DFT results

rubidium tetrafluoroaluminate (RbAlF4) (space group No. 59) by DFT (r2SCAN) → density 3.83 g/cm³, energy above competing phases -20 meV/atom, cohesive energy 4.96 eV/atom
Li3NiMn2F12 (space group No. 109) by hybrid DFT (HSE06) → net moment 0.2 μB/atom
CaH(NH2) (space group No. 109), ion: Ca, by: vacancy, directions: 1 by a learned potential (on structures that it relaxed and DFT didn't) → migration barrier for Ca by vacancies along the easiest path, by a learned potential 0.48 eV
TcAlSi (space group No. 129) by DFT (r2SCAN) → calculated least direct gap 1.16 eV
SrVHO2 (space group No. 123), double counting: following, kelvin: 600 by PBEsol+DMFT at 600 K, paramagnetic → paramagnet's gap by DMFT 0.0 eV, mass enhancement by DMFT 5.4, electronic heat capacity coefficient γ by DMFT, per formula unit 29.6 mJ/(mol K²), paramagnet's largest lasting local moment along one axis by DMFT 1.8 μB, largest instantaneous local moment along one axis by DMFT 2.19 μB
(C4H6O2)(Br2) (space group No. 12) by r2SCAN+D4 → energy of formation -0.3 eV/atom
Cs2CoO3 (space group Cmcm) by r2SCAN+U+rVV10 → net moment 0.0 μB/atom
MnNbBr6 (space group C2), double counting: following, kelvin: 600 by PBEsol+DMFT at 600 K, paramagnetic → gap of the paramagnet by DMFT 0.0 eV, paramagnet's largest lasting local moment along one axis by DMFT 4.8 μB, largest instantaneous local moment along one axis by DMFT 4.84 μB
lanthanum oxide bromide (LaOBr) (space group No. 166) by vdW-DF3-opt2 → calculated least direct gap 3.72 eV; vs experiment: LaOBr (P4/nmm): band gap 5.35 eV (powder, diffuse reflectance)
Ta2ReB3 (space group Cmcm) by DFT (PBE) → net moment 0.0 μB/atom
VMnOs4Ge2 (space group No. 123) by DFT (r2SCAN) → bulk modulus 280 GPa
ScFe4As2 (space group P42/mnm) by DFT (r2SCAN) → energy of formation -0.4 eV/atom
Sc3CuAu2Al3 (space group P-62m) by DFT (r2SCAN) → net moment 0.0 μB/atom
Na4GeS4 (space group No. 114) by DFT (r2SCAN) → volume 23 Å³/atom
Li2CoMnO4 (space group No. 13) by r2SCAN+U → net moment 0.0 μB/atom
YIrGa (space group No. 62) by DFT (r2SCAN) → energy of formation -0.9 eV/atom